When orthorhombic Rh2S3 (Pbcn) is calculated with MS2, the V/N is 16 Å³ per atom. When it is measured, the volume is 15.54 Å³/atom (diffraction).
We ran HSE06 on paraelectric SbSI (remark: of the electrons alone, at long wavelengths) and found that its refractive index is 2.70 and its double refraction is 0.997. In experiments on SbSI (phase not stated), the refractive index is 3.8 (single crystal, greatest principal value, typical value).